Calculated properties

r²SCAN predicts that YbRh<sub>2</sub>Ge<sub>2</sub> [#139] has a volume of 17.5 Å³/atom.
r²SCAN predicts that BC<sub>2</sub>N [#25] has a volume of 5.9 Å³/atom.
r²SCAN+rVV10 gives KAgPo [#129] a volume of 31.8 Å³/atom.
rev-vdW-DF2 predicts that α-cadmium sulfate has a volume of 12.4 Å³/atom. As measured, it has a volume of 12.12 Å³/atom (diffraction).
r²SCAN gives RbInH<sub>2</sub> [#63] a volume of 23.8 Å³/atom.
r²SCAN predicts that HfBeSi [#194] has a volume of 14.0 Å³/atom.
HSE06+D3 gives silver bromide (AgBr) [#129] a volume of 23.4 Å³/atom. Experiment gives AgBr (Fm-3m) a volume of 24.07 Å³/atom (diffraction).
r²SCAN predicts that Pd2AgCd [I4/mmm] has a volume of 16.5 Å³/atom.
r²SCAN+rVV10 gives Cs<sub>2</sub>BaHg<sub>2</sub>F<sub>4</sub> [#12] a volume of 27.0 Å³/atom.
r²SCAN+rVV10 predicts that LuIrGe [Pnma] has a volume of 17.6 Å³/atom. Measurements on it find a volume of 17.65 Å³/atom (diffraction).
PBEsol gives NaPd<sub>2</sub>In [#139] a volume of 16.7 Å³/atom.
PBE gives Lu<sub>3</sub>H [#160] a volume of 22.8 Å³/atom.
r²SCAN gives BiGaO<sub>3</sub> [#7] a volume of 13.1 Å³/atom.
r²SCAN gives Al<sub>2</sub>Si<sub>5</sub>P<sub>3</sub> [#119] a volume of 19.9 Å³/atom.
r²SCAN predicts that NaNb<sub>3</sub>S<sub>6</sub> [#162] has a volume of 20.8 Å³/atom.
r²SCAN predicts that strontium lithium nitridoaluminate (LiSrAl<sub>3</sub>N<sub>4</sub>) [#2] has a volume of 11.5 Å³/atom.
r²SCAN gives tin tungstate (SnWO<sub>4</sub>) [#9] a volume of 16.2 Å³/atom. As measured, SnWO4 (Pnna) has a volume of 13.65 Å³/atom (diffraction).
r²SCAN predicts that CsIClF [#8] has a volume of 33.6 Å³/atom.
r²SCAN+rVV10 predicts that Rh<sub>2</sub>Ge<sub>3</sub>Te<sub>3</sub> [#148] has a volume of 22.5 Å³/atom.
r²SCAN+rVV10 gives WMoTe<sub>2</sub> [#174] a volume of 27.2 Å³/atom.
r²SCAN predicts that Na<sub>2</sub>CaAu<sub>3</sub> [#164] has a volume of 22.0 Å³/atom.
r²SCAN predicts that Sb<sub>2</sub>O<sub>2</sub>ICl [#12] has a volume of 26.3 Å³/atom.
HSE06 predicts that copper germanium sulfide (Cu<sub>2</sub>GeS<sub>3</sub>) [#44] (spin-restricted) has a volume of 18.6 Å³/atom.
r²SCAN+rVV10 gives γ-copper(I) bromide [#216] a volume of 22.2 Å³/atom. When it is measured, the volume is 23.03 Å³/atom (diffraction).